First-principles data

HgCdS2 (Pmn21)
functional: DFT (PBE)
min. optical phonon freq. at Γ (imag. as negative): 24.78 cm-1

WSnO5 (Pm)
functional: DFT (PBE)
remark: doubtful
mean electronic dielectric constant ε∞: 5.804

AgScO2 (I41/amd)
functional: DFT (PBEsol)
remark: doubtful: the gap is so narrow that the bands may be inverted
effective mass of electrons: 0.35 mₑ

ScCu2 (I4/mmm), +0.8% biaxial strain in the (001) plane
functional: PET-MAD-S 1.6 (machine-learned potential)
min. optical phonon freq. at Γ (imag. as negative): 153.3 cm-1

Ni2CoRuSi8 (Cmmm)
functional: DFT (PBE)
E_form: -0.39 eV atom⁻¹

SnGeO4 (Cmmm), biaxially strained by +1% in the (001) plane
functional: PET-OMat-S (machine-learned potential)
min. optical phonon freq. at Γ (imag. as negative): 79.66 cm-1

In2PAs (F-43m)
functional: GFN1-xTB (tight binding)
volume per atom: 27.2 A^3/atom

Mg4Se3Te (P3m1)
functional: r2SCAN meta-GGA
volume per atom: 27.9 A^3/atom

IrNa2O3 (C2/m), under uniaxial strain of +2.4% in the [010] direction
functional: DFT (PBEsol)
a: 5.417 angstrom
b lattice parameter: 9.663 angstrom
unit cell dimension c: 5.539 angstrom
mass per unit volume: 6.974 g cm⁻³
mean nearest-neighbour (NN) spacing: 2.115 angstrom
smallest first-neighbour distance of iridium: 2.031 angstrom
measured: IrNa2O3 (monoclinic honeycomb, C2/m): a = 5.427, b = 9.395, c = 5.614 Å (single crystal, x-ray diffraction, on the paper's own axes)

ZnMgO2 (P-3m1), uniaxially strained by +2.4% along [11-20], zero transverse strain
functional: DFT-LDA
hole conductivity effective mass (directional harmonic mean): 1.252 mₑ

Sn2WZrSe4S4 (C2/m)
functional: revPBE
remark: doubtful: the average over energy may be far from the value at the Fermi level itself, and can even change the other way
density of states N(E) averaged over approximately EF ± 0.4 eV: 0.465 states/eV per atom

delafossite TaCuN2, biaxially strained by -0.8% in the (10-10) plane
functional: r2SCAN meta-GGA
hole conductivity effective mass (directional harmonic mean): 0.342 mₑ
strain-induced change in total energy: 2.814 meV atom⁻¹
⟨σ∥⟩ (tension positive): -4.224 GPa

Y2ScInN4 (C2/m), -2.4% uniaxial strain along [001]
functional: DFT (PBEsol)
largest In–ligand distance in the first coordination shell: 2.377 angstrom
average transverse strain: 0.637 %

WSnS4 (P2/m)
functional: DFT-LDA
remark: doubtful
density of states N(E) averaged over approximately EF ± 0.2 eV: 0.262 states/eV per atom

Co3Fe3Mn2 (Pmm2), uniaxially strained by +3.6% along [100], zero transverse strain
functional: r2SCAN meta-GGA
computed band gap: 0.00 eV

In2NP (P-4m2)
functional: DFT (PBEsol)
min. optical phonon freq. at Γ (imag. as negative): 85.27 cm-1

Nb6CN2 (P-31m), 33% unlike-species pairs, P-31m ordering
functional: DFT-LDA
density of states N(E) averaged over approximately EF ± 0.4 eV: 0.381 states/eV per atom

chalcopyrite ZnGeAs2 (I-42d), +1.5% biaxial strain in the (001) plane
functional: DFT (PBEsol)
volume per atom: 22.8 A^3/atom
measured: unstrained ZnGeAs2 (I-42d): volume = 22.40 Å³/atom (diffraction)

black As
functional: r2SCAN+rVV10
remark: doubtful: it relaxed to a cell whose proportions differ from the given one's by over 8%
incompressibility: 32 GPa
measured: As (R-3m): bulk modulus = 59 GPa

γ-Ni2SiO4, FM spin arrangement
functional: DFT (PBE)
total magnetic moment per atom: 0.57 μB per atom

SnIn2Cu9 (P-3m1)
functional: r2SCAN meta-GGA
density of states N(E) averaged over approximately EF ± 0.4 eV: 0.265 states/eV per atom

YNaC2O6 (C2), under uniaxial strain of +0.8% in the [100] direction
functional: DFT (PBE)
computed band gap: 4.64 eV

SnTiPbSrO6 (R3m), under uniaxial strain of -0.75% in the [0001] direction
functional: DFT (PBE)
effective mass of electrons: 0.79 mₑ

Bi2Pb4PN (Amm2)
functional: r2SCAN meta-GGA
mass per unit volume: 9.863 g cm⁻³
mean nearest-neighbour (NN) spacing: 2.790 angstrom
a: 5.449 angstrom
b lattice parameter: 3.584 angstrom
unit cell dimension c: 22.27 angstrom
d_avg (Pb site to first-shell neighbours): 2.699 angstrom